Q: What does DFT-PBEsol give for Sr2RuNbO6 (C2/m) ((001) biaxial strain, ε∥ = +1.6%, ε⊥ = 0)?
A: The D(E) averaged from about 0.2 eV below to about 0.2 eV above EF is 0.338 states/eV per atom, the spin polarization P close to the Fermi level is -75.12 %, the largest local spin magnetic moment μ_spin is 0.754 μ_B, the energy relative to the unstrained structure is 7.266 meV atom⁻¹ and the direction-averaged in-plane stress σip (positive for tension) is 6.107 GPa.

Task: estimate the DFT-PBE result for rock-salt zirconium(III) nitride.
Answer: D(E) averaged from about 0.2 eV below to about 0.2 eV above EF 0.326 states/eV per atom, average Fermi velocity 10.35 10⁵ m/s, G_VRH 148.3 GPa, VRH-averaged elastic modulus E 371.5 GPa, C11 527.7 GPa and C12 111.5 GPa
In experiments on ZrN (Fm-3m), the shear modulus is 153 GPa (rock salt, average shear modulus), the Young's modulus is 510 GPa (fcc), the C11 is 471 GPa (295 K, neutron scattering) and the C12 is 88 GPa (295 K, neutron scattering).

Q: What does DFT-PBE give for Hf2P (P-62m) (biaxially strained by +3% in the (0001) plane)?
A: The D(E) averaged from about 0.2 eV below to about 0.2 eV above EF is 0.867 states/eV per atom.

Q: What does DFT-PBEsol give for TiWSi4 (Amm2) (biaxially strained by -1.2% in the (001) plane)?
A: The D(E) averaged from about 0.2 eV below to about 0.2 eV above EF is 0.559 states/eV per atom, the energy relative to the unstrained structure is 4.146 meV atom⁻¹ and the direction-averaged in-plane stress σip (positive for tension) is -3.530 GPa.

Task: estimate the DFT-PBE result for Pd6GeSi2 (P-62m).
Answer: D(E) averaged from about 0.2 eV below to about 0.2 eV above EF 0.214 states/eV per atom

Q: What does DFT (LDA) give for Pb2HgSe3 (Immm) (remark: doubtful)?
A: The D(E) averaged from about 0.2 eV below to about 0.2 eV above EF is 0.159 states/eV per atom.

Task: estimate the DFT-r2SCAN result for YGa3 (Pm-3m).
Answer: D(E) averaged from about 0.2 eV below to about 0.2 eV above EF 0.381 states/eV per atom, G_VRH 43.58 GPa, VRH-averaged elastic modulus E 109.5 GPa, C11 134.4 GPa, C12 44.91 GPa and C44 42.84 GPa

Task: estimate the revPBE result for Hf4NbN5 (I4/mmm) (biaxially strained by +2.4% in the (100) plane) (remark: doubtful).
Answer: D(E) averaged from about 0.2 eV below to about 0.2 eV above EF 0.337 states/eV per atom

Task: estimate the DFT (LDA) result for AlVC2 (P3m1).
Answer: D(E) averaged from about 0.2 eV below to about 0.2 eV above EF 0.272 states/eV per atom

Q: What does PBE+rVV10L give for TaVCN (Pmm2)?
A: The D(E) averaged from about 0.2 eV below to about 0.2 eV above EF is 0.672 states/eV per atom.

Q: What does DFT-PBE give for WC-type niobium(III) nitride?
A: The D(E) averaged from about 0.2 eV below to about 0.2 eV above EF is 0.115 states/eV per atom.

Q: What does DFT-PBE give for BC2O (Pmm2) (cell parameters taken from BC2N)?
A: The D(E) averaged from about 0.2 eV below to about 0.2 eV above EF is 0.200 states/eV per atom and the average Fermi velocity is 5.943 10⁵ m/s.

Q: What does DFT-r2SCAN give for LiCdAuSn (F-43m)?
A: The D(E) averaged from about 0.2 eV below to about 0.2 eV above EF is 0.227 states/eV per atom and the average Fermi velocity is 10.82 10⁵ m/s.

Q: What does LAK give for Ta3AlC4 (Cmmm)?
A: The D(E) averaged from about 0.2 eV below to about 0.2 eV above EF is 0.252 states/eV per atom.

Q: What does SCAN give for Si3GeSn2 (Imm2) (+1.6% [001] uniaxial strain, lateral dimensions fixed)?
A: The D(E) averaged from about 0.2 eV below to about 0.2 eV above EF is 0.052 states/eV per atom, the energy relative to the unstrained structure is 2.352 meV atom⁻¹ and the tension-positive uniaxial stress is 1.807 GPa.

Q: What does PBE+D3 give for MgCuPCl (Pmm2) (under an applied pressure of 6 GPa)?
A: The D(E) averaged from about 0.2 eV below to about 0.2 eV above EF is 0.211 states/eV per atom and the average Fermi velocity is 5.067 10⁵ m/s.

Task: estimate the DFT-PBE result for IrPtSi4 (P4/mmm).
Answer: D(E) averaged from about 0.2 eV below to about 0.2 eV above EF 0.205 states/eV per atom

Task: estimate the DFT-PBE result for Ti2SiGe (Pmmm) (-1% biaxial strain in the (001) plane).
Answer: D(E) averaged from about 0.2 eV below to about 0.2 eV above EF 0.590 states/eV per atom

Q: What does DFT-PBEsol give for gamma′-Fe3NiN (remark: doubtful)?
A: The D(E) averaged from about 0.2 eV below to about 0.2 eV above EF is 1.053 states/eV per atom.

Task: estimate the DFT-PBE result for Ge (Ia-3).
Answer: D(E) averaged from about 0.2 eV below to about 0.2 eV above EF 0.189 states/eV per atom and E − E(P43212) -2.83 meV atom⁻¹

Task: estimate the DFT-PBEsol result for rock-salt lanthanum monobismuthide.
Answer: D(E) averaged from about 0.2 eV below to about 0.2 eV above EF 0.155 states/eV per atom, average Fermi velocity 5.285 10⁵ m/s, G_VRH 28.35 GPa, VRH-averaged elastic modulus E 72.18 GPa, C11 133.6 GPa and C12 12.69 GPa

Task: estimate the rVV10 result for GeSi3C3Sn (P3m1).
Answer: D(E) averaged from about 0.2 eV below to about 0.2 eV above EF 0.223 states/eV per atom

Task: estimate the WC result for CrW3C2N2 (Fmm2) (biaxially strained by +2.4% in the (001) plane).
Answer: D(E) averaged from about 0.2 eV below to about 0.2 eV above EF 0.407 states/eV per atom

Q: What does DFT (LDA) give for Lu2FeAl3 (R-3m)?
A: The D(E) averaged from about 0.2 eV below to about 0.2 eV above EF is 0.848 states/eV per atom, the spin polarization P close to the Fermi level is -22.72 % and the largest local spin magnetic moment μ_spin is 1.712 μ_B.